Sn5STe4 (space group I4/mmm), +0.75% uniaxial strain along [001] / PET-OMAD-S (machine-learned potential) / volume 30 Å^3/atom
filled skutterudite EuOs₄Sb₁₂, uniaxial strain ε = +2% along [111] / CHGNet 0.3.0 (machine-learned potential) / volume 25 Å^3/atom
MoSeTe, nanosheet, uniaxial ΔL/L0 = +2.4% along the in-plane direction orthogonal to a shortest lattice vector / Stillinger-Weber (force field) / E_strained − E_unstrained 5.433 meV per atom / 2D uniaxial stress σ (positive in tension) 2.108 N/m
BaSr₂Zr₃O₉ (space group P-3m1) / r2SCAN meta-GGA / me* 0.51 m_e
hcp tantalum / PBEsol+SOC / N(E) within ~0.2 eV of EF 1.347 states/eV per atom / mean Fermi speed 4.490 10⁵ m/s
rock-salt tin antimonide, uniaxial strain ε = +2% along [111] / MACE-MPA-0 (machine-learned potential) / volume 29 Å^3/atom [observed: unstrained SnSb (Fm-3m): volume 28.79 Å³/atom (diffraction)]
tantalum disulfide, nanosheet, -1.2% equibiaxial in-plane strain / DFT (PBE) / WF 6.0 eV
indium monosulfide (space group P6₃/mmc), in the unit cell of InSe / PET-OMat-S+D3(BJ) (machine-learned potential) / bulk modulus B 12 GPa
Ga₂AlP₂As (space group P3m1), uniaxial strain ε = +1% along [1-100] / DFT (PBEsol) / unit-cell edge length a 3.929 Å / lattice parameter c 9.550 Å / ρ 3.972 g/cc / ⟨dNN⟩ 2.374 Å / d_min(Ga–first shell) 2.357 Å / distance from Ga to its farthest first-shell neighbor 2.449 Å
ZrSi₂O₆ (space group C2), ε = +3.6% along [010], all other strain components zero / DFT (PBEsol) / ⟨dNN⟩ 1.668 Å / d_min(Zr–first shell) 1.934 Å / distance from Zr to its farthest first-shell neighbor 1.949 Å
Mn2Ti4Si2Ge3 (space group Ibam) / DFT (PBE) / magnetic moment per atom 0.0 μ_B/atom
KRbCu₂O₃ (space group R-3m), under an applied pressure of 3 GPa / DFT (PBE) / unit-cell edge length a 6.033 Å / lattice parameter c 14.30 Å / ρ 3.311 g/cc / ⟨dNN⟩ 2.136 Å / Cu-site bond length averaged over the 3 nearest neighbours 1.811 Å
Ge₂SbScSe₅, nanosheet, +1% equibiaxial in-plane strain / r2SCAN meta-GGA (remark: doubtful) / ionization energy 5.0 eV
titanium(IV) chloride (space group P2/c) / optB88-vdW / me* 4.75 m_e
WRh (space group P4/mmm) / DFT (PBE) / enthalpy of formation -0.2 eV atom⁻¹
α-lithium aluminum oxide, uniaxial strain ε = +1.6% along [1-100] / DFT (PBE) / mean lateral strain ε_lat -0.255 %
LaYSc2O6 (space group Cm), +2% biaxial strain in the (001) plane, other dimensions held / DFT-LDA / ⟨dNN⟩ 2.092 Å / d_min(Sc–first shell) 1.970 Å / distance from Sc to its farthest first-shell neighbor 2.223 Å
MgZnSi₂N₄ (space group Pc), (001) plane strained biaxially by +2%, remaining dimensions unchanged / DFT (PBE) / ⟨dNN⟩ 1.850 Å / d_min(Zn–first shell) 2.090 Å / distance from Zn to its farthest first-shell neighbor 2.135 Å
ScSbSeSTe, sheet, -1% biaxial strain in its plane / DFT (PBE) / ⟨dNN⟩ 2.699 Å / vertical height h between the lowest and highest atoms 6.918 Å / d_min(Se–first shell) 2.637 Å / distance from Se to its farthest first-shell neighbor 2.808 Å
Sn2HfGeSi2N8 (space group Pm), +1.6% biaxial strain in the (001) plane, other dimensions held / PET-OMAD-S (machine-learned potential) / E_strained − E_unstrained 6.597 meV per atom / average in-plane normal stress (+ tensile, − compressive) 4.689 GPa
In₂AlPAs₂ (space group Cm), under an applied pressure of 3 GPa / DFT (PBE) / computed Eg (direct) 1.046 eV
dolomite (CaMgC₂O₆), (0001) plane strained biaxially by -3.6%, remaining dimensions unchanged / DFT (PBEsol) / E_strained − E_unstrained 27.60 meV per atom / average in-plane normal stress (+ tensile, − compressive) -11.94 GPa
PtNiSi₂ (space group Pmn2₁) / TPSS / N(E) within ~0.2 eV of EF 0.270 states/eV per atom
In₂AlSb₃ (space group I-4m2) / DFT (PBEsol) / computed Eg (direct) 0.440 eV
ZnAl2P2I2 (space group R3m) / r2SCAN+rVV10 / N(E) within ~0.4 eV of EF 0.320 states/eV per atom
bismuth niobate (space group I-4m2), under an applied pressure of 5 GPa / r2SCAN meta-GGA / volume 15 Å^3/atom [observed: BiNbO4 (P-1) at ambient pressure: volume 13.55 Å³/atom (diffraction)]
Fe₂RhCo (space group P4/mmm), [100]–[001] shear strain: +3.38% / DFT (PBEsol) / ⟨dNN⟩ 2.447 Å / d_min(Rh–first shell) 2.539 Å / distance from Rh to its farthest first-shell neighbor 2.907 Å
LiSi₂ (space group P-3m1) / DFT (PBEsol) / volume 18 Å^3/atom
nickel phosphorus trisulfide (space group C2/m), -1% (001) biaxial strain / r2SCAN meta-GGA (remark: doubtful) / me* 1.75 m_e
BiTiO₃ (space group Pm-3m) / DFT (PBEsol) / N(E) within ~0.2 eV of EF 0.451 states/eV per atom / Voigt–Reuss–Hill shear modulus 50.58 GPa / aggregate Young's modulus Y (VRH) 139.6 GPa / c11 311.7 GPa / c12 135.2 GPa / c44 34.23 GPa
TiAgAl₂ (space group P4/mmm) / DFT (PBE) / N(E) within ~0.2 eV of EF 0.496 states/eV per atom / mean Fermi speed 4.473 10⁵ m/s / Voigt–Reuss–Hill shear modulus 59.03 GPa / aggregate Young's modulus Y (VRH) 149.9 GPa / c11 174.8 GPa / c12 71.25 GPa
Ti₃Hf₂C₂N₃ (space group Imm2), +2% (001) biaxial strain / r2SCAN meta-GGA / distance from Hf to its farthest first-shell neighbor 2.316 Å / lattice strain Δd/d0 of the (001) planes -0.947 %